First-principles data

When ZrLa2CaO6 (R-3) is calculated with HSE06 hybrid DFT, the volume is 15 Å³/atom.
We ran DFT (PBEsol) on OsFrF6 (R-3) and found that its volume is 19 Å³/atom.
In experiments on Li (R-3m), the volume is 21.06 Å³/atom (20 K, diffraction). We ran PET-MAD-S 1.6 (machine-learned potential) on Sm-type lithium and found that its volume is 21 Å³/atom.
We ran PET-MAD-S 1.6 (machine-learned potential) on Ga2InPtLa (P4/nmm) and found that its volume is 22 Å³/atom.
When IrB2 (Pmmn) is calculated with DFT (PBEsol), the volume is 9 Å³/atom.
We ran r²SCAN+SOC on MoVTa (P4/nmm) and found that its volume is 16 Å³/atom.
We ran HSE06 hybrid DFT on Li6AsPS2Se6 (Cm) and found that its volume is 22 Å³/atom.
We ran PET-MAD-S 1.6+D3(BJ) (machine-learned potential) on CdSnSe2 (R3m) and found that its volume is 30 Å³/atom.
We ran HSE12s on Pd6TiY (Pmm2) and found that its volume is 16 Å³/atom.
When BiPd5Mg4 (P4/mmm) is calculated with r2SCAN meta-GGA, the volume is 17 Å³/atom.
We ran HSE06 hybrid DFT on Cd2Zn3Se2Te3 (Cm) and found that its volume is 29 Å³/atom.
When Mg2Sc3Pd4 (P-3m1) is calculated with r²SCAN+SOC, the volume is 18 Å³/atom.
When ordered Cd0.8Zn0.2S0.8Te0.2 (C2) is calculated with SevenNet-0 (machine-learned potential), the volume is 27 Å³/atom.
When Ge2SnSi2C3 (P1) is calculated with PET-MAD-S 1.6 (machine-learned potential), the volume is 14 Å³/atom.
When Al3CuNiPdZrHf2 (Pm) is calculated with PET-OMat-S (machine-learned potential), the volume is 17 Å³/atom.
Experiment gives ZnSiO3 (C2/c) a volume of 11.05 Å³/atom (diffraction). We ran rigid-ion Morse (force field) on ZnSiO3 (Amm2) and found that its volume is 13 Å³/atom.